Computed values

Compound & Symmetry & System & measured & Functional & Result \\
\hline
PtBr4 (platinum tetrabromide) & P2/c & - & - & r2SCAN+rVV10 & volume 27.5 Å³ per atom \\
ScY2Ge2 & P4/mbm & - & - & r2SCAN meta-GGA & volume 22.9 Å³ per atom \\
Fe2NaF6 & P312 & double counting: following, kelvin: 600 & - & PBEsol+DMFT at 600 K, paramagnetic & largest long-lived local moment of the paramagnet along a single axis from dynamical mean-field theory 4.8 μB; largest equal-time local moment along one axis in DMFT 4.86 μB \\
Hg4CdO5 & C2 & - & - & Slack's formula on r2SCAN+rVV10's elastic constants & phonon thermal conductivity at T = 300 K (Slack model) 0.7 W/m·K \\
Cu3MoCl6 & R-3 & - & - & r2SCAN+rVV10 & magnetic moment per atom 0.00 μB/atom \\
cubic vanadium mononitride & - & - & formation enthalpy -52 kcal/mol (298 K) & DFT (PBE) & ΔHf -0.96 eV per atom \\
Sn2TlSbO8 & Imm2 & - & - & r2SCAN+rVV10 & magnetic moment per atom 0.00 μB/atom \\
SbTeI (antimony telluroiodide) & C2/m & - & volume 34.63 Å³/atom (diffraction) & r2SCAN+D3 & volume 35.8 Å³ per atom \\
NiNa2O2 & Immm & - & - & r2SCAN+rVV10 & calculated energy gap 1.26 eV \\
ZrNiRbF7 & Amm2 & - & - & r2SCAN+U & crystal density 4.16 g/cm3; decomposition energy ΔEd (compound minus competing phases) 83 meV atom⁻¹ \\
HgCsOBr & Cmcm & - & - & DD-r2SCANH with spin-orbit coupling & bandgap difference (lowest direct − fundamental, DD-r2SCANH) 0.22 eV \\
Ga3Ta5Ti2C4 & P63/mmc & - & - & r2SCAN meta-GGA & crystal density 10.98 g/cm3; decomposition energy ΔEd (compound minus competing phases) 3 meV atom⁻¹; total density of states (TDOS) at EF 0.39 per eV per atom \\
MnNi2LiO4 & P1 & - & - & PBE+U & ΔHf -1.64 eV per atom \\
TiAg2F8 & P-1 & - & - & r2SCAN+U & site magnetic moment (max.) 0.50 μB; magnetisation μ0M 0.00 T; energy gain of the FM state over the most stable alternative spin configuration -23.6 meV per magnetic atom \\
IrNiEu & Imma & - & - & the free ion's multiplets & effective paramagnetic moment μ_eff of the isolated f-electron ion at 300 K 3.1 μB \\
CoNiCsF7 & P4mm & - & - & r2SCAN+U & ΔHf -2.22 eV per atom \\
PbPd2Lu2 & P4/mbm & - & - & r2SCAN meta-GGA & modulus of rigidity (G) 31 GPa; E-modulus 84 GPa \\
K2CrO4 (potassium chromate(VI)) & Fd-3m & - & - & r2SCAN+U & magnetic moment per atom 0.00 μB/atom \\
ZnCr & P4/mmm & - & - & DFT (PBE) & ΔHf 0.12 eV per atom \\
PbAgI3 & R-3 & - & - & r2SCAN+rVV10 & volume 38.4 Å³ per atom \\
WPdF8 & Cmcm & - & - & r2SCAN+U+rVV10 & ΔHf -2.28 eV per atom \\
WLuN3 & Pmn21 & spin-unpolarized & - & r2SCAN+rVV10 & crystal density 11.48 g/cm3; atomization energy per atom 6.71 eV per atom \\
Mg5Si2Te & P4/nmm & - & - & r2SCAN+rVV10 & volume 23.8 Å³ per atom \\
LiRuB & Fddd & - & - & r2SCAN meta-GGA & bulk modulus B0 147 GPa \\